Compound; Space group; Case; Method; Remark; Result; measured
V2NiSi2; Immm; on the lattice of Nb2NiSi2; optPBE-vdW; -; density of states within about 0.2 eV of the Fermi level 0.631 states/eV per atom; -
AlIn3Se4; No. 221; lattice parameters set to AlIn3Te4 values; DFT-HSE06; -; lowest optical phonon at the zone centre (negative if imaginary) -142.9 cm⁻¹; -
Ba4Mg2Sb3As; No. 8; -; r²SCAN+D4; -; hole mass (harmonic mean over directions) 0.412 m_e; -
Ga2S2Te; No. 9; -1.5% [100] uniaxial strain; PET-MAD-S 1.6 (machine-learned potential); without LO-TO splitting; highest zone-center phonon frequency 385 cm⁻¹; -
B20 PtAl; P213; -; DFT-r2SCAN; -; "electron-phonon coupling constant λ 0.141; electrons' mean free path at 300 K 18.79 nm"; -
Rb5InC2O6F2; Pm; -; DFT-r2SCAN; doubtful; mean electron effective mass 1.12 electron masses; -
HgMgSe2; Pmc21; -; DFT-PBEsol; -; volume 27.4 Å³ per atom; -
scheelite-type BaMoO4; -; +1.5% (001) biaxial strain; HSE06+BSE; -; "binding energy of the lowest direct exciton 2.037 eV; energy of the lowest bright exciton 3.833 eV; refractive index at 589 nm with excitons 1.944"; -
Co2Fe3; No. 12; -; DFT-r2SCAN; -; "longitudinal speed of sound in a polycrystal 6.403 km/s; transverse speed of sound in a polycrystal 3.614 km/s; elastic Debye temperature 531.5 K"; -
Ca2AgGa; No. 123; -; DFT-PBEsol; -; "elastic constant C33 64.82 GPa; elastic constant C44 33.54 GPa; Drude plasma energy (mean over directions) 5.804 eV; Drude plasma energy (in the basal plane) 5.908 eV; Drude plasma energy (along c) 5.590 eV; resistivity times mean free path, ρλ (mean over directions) 10.68 10⁻¹⁶ Ω m²"; -
LaPtBi2; No. 129; -; SevenNet-l3i5 (machine-learned potential); -; "elastic constant C44 11.06 GPa; Poisson's ratio (Hill average) 0.388; longitudinal speed of sound in a polycrystal 2.604 km/s; transverse speed of sound in a polycrystal 1.115 km/s; elastic Debye temperature 124.2 K"; -
Rh3ZnGa2; No. 123; -; DFT-r2SCAN; without LO-TO splitting; highest zone-center phonon frequency 250 cm⁻¹; -
CoBiSe; Pmn21; -; DFT-PBEsol; -; volume 19.2 Å³ per atom; -
SrZnO2; P3121; on the lattice of BaZnO2; HISS; -; computed band gap 4.27 eV; SrZnO2 (Pnma): band gap 3.95 eV (nanostructure, optical absorption edge)
LaPt2As2; I4/mmm; -; revTPSS; doubtful: it includes the strain energy of another functional's geometry; formation energy -0.87 eV per atom; -
YbPdAg4; No. 216; lattice parameters set to YbPdCu4 values; MACE-MPA-0 (machine-learned potential); without LO-TO splitting; highest zone-center phonon frequency 454 cm⁻¹; -
Hg2Mn2S3Te; No. 6; -; DFT-r2SCAN; -; largest spin moment on one atom 4.256 μB; -
half-Heusler ScPtSb; No. 216; -; DFT-r2SCAN; -; volume 21.4 Å³ per atom; -
InGa2AlAs4; Pmm2; +2.4% biaxial strain in the (100) plane; DFT-HSE06; -; volume 25.1 Å³ per atom; -
Zn2SnSiAs3P; No. 1; -; DFT-r2SCAN; without LO-TO splitting; highest zone-center phonon frequency 434 cm⁻¹; -
PdAuAgIn; No. 47; -; PET-OMat-S (machine-learned potential); -; lowest optical phonon at the zone centre (negative if imaginary) 80.53 cm⁻¹; -
HfVCSi; No. 31; lattice parameters set to HfTiCSi values; optB88-vdW; -; density of states within about 0.2 eV of the Fermi level 0.655 states/eV per atom; -
Y6Zn4AlGa; C2/m; -; DFT-PBEsol; -; volume 22.0 Å³ per atom; -
MgCd2Zn3Te6; No. 25; -; PET-OMAD-S+D3(BJ) (machine-learned potential); -; formation energy -0.36 eV per atom; -